First-principles data

r²SCAN gives ScPd$_{2}$Ge (Fm$\bar{3}$m, #225) a net spin moment of 0.0 Bohr magnetons per atom.
r2SCAN+rVV10 gives MgMnCo$_{3}$Ge (P6$_{3}$mc, #186) a net spin moment of 1.4 Bohr magnetons per atom.
r²SCAN predicts that NdY$_{2}$ZrCr$_{6}$Mn$_{2}$Al$_{6}$C$_{6}$ (Cm, #8) (remark: 4f moments left out) has a net spin moment of 0.1 Bohr magnetons per atom.
r²SCAN gives Co2Pd5GaS2 (I4/mmm) a net spin moment of 0.3 Bohr magnetons per atom.
r2SCAN+U gives Cu$_{8}$Fe$_{2}$O$_{7}$ (C2, #5) a net spin moment of 0.0 Bohr magnetons per atom.
r2SCAN+U+rVV10 predicts that CoInTeO$_{5}$ (P1, #1) has a net spin moment of 0.0 Bohr magnetons per atom.
r2SCAN+rVV10 predicts that CrTe$_{3}$ (P$\bar{3}$1m, #162) has a net spin moment of 0.0 Bohr magnetons per atom.
r²SCAN gives Sc$_{2}$CrMoN$_{4}$ (C2, #5) a net spin moment of 0.0 Bohr magnetons per atom.
r2SCANh gives cubic CaTiO3 (Pm-3m) a net spin moment of 0.0 Bohr magnetons per atom.
r²SCAN predicts that Ti$_{3}$Fe$_{3}$GaGe$_{2}$ (P$\bar{6}$2m, #189) has a net spin moment of 0.0 Bohr magnetons per atom.
r2SCAN+rVV10 gives AgCo$_{2}$InTe$_{6}$ (R$\bar{3}$m, #166) a net spin moment of 0.0 Bohr magnetons per atom.
r²SCAN predicts that ScHf$_{3}$N$_{5}$ (P$\bar{1}$, #2) has a net spin moment of 0.0 Bohr magnetons per atom.
r²SCAN predicts that cubic perovskite SrCoO3 (Pm-3m) has a net spin moment of 0.6 Bohr magnetons per atom. In experiments on it, the saturation moment per atom is 0.5 μB (cubic perovskite).
r2SCAN+U gives VO (Pmmn) a net spin moment of 0.0 Bohr magnetons per atom.
r2SCAN+rVV10 gives CrThS$_{3}$ (Pnma, #62) a net spin moment of 0.0 Bohr magnetons per atom.
r2SCAN+rVV10 gives Sn2SbO6 (P-1) a net spin moment of 0.0 Bohr magnetons per atom.